First-principles data

With DFT-HSE06, we obtain for Li$_{3}$Y$_{3}$ZrSe$_{8}$ [R$\bar{3}$m] a computed minimum direct band gap of 2.00 eV, a computed band gap with SOC of 1.86 eV and a computed direct gap E$_{g}$,dir with spin-orbit coupling included of 1.86 eV.

With DFT-HSE06, we obtain for SrMg$_{2}$NiF$_{8}$ [Cmmm] a computed minimum direct band gap of 6.50 eV.

In experiments on GeAs2 (Pbam), the band gap is 1.06 eV (orthorhombic GeAs2 type) and the band gap is 1.06 eV. With DFT-HSE06, we obtain for GeAs2 [Pbam] a computed minimum direct band gap of 1.33 eV and a computed band gap with SOC of 1.25 eV.

With DFT-HSE06, we obtain for Cs$_{2}$SrGeCl$_{6}$ [Fm$\bar{3}$m] a computed minimum direct band gap of 4.66 eV and a computed band gap with SOC of 4.64 eV.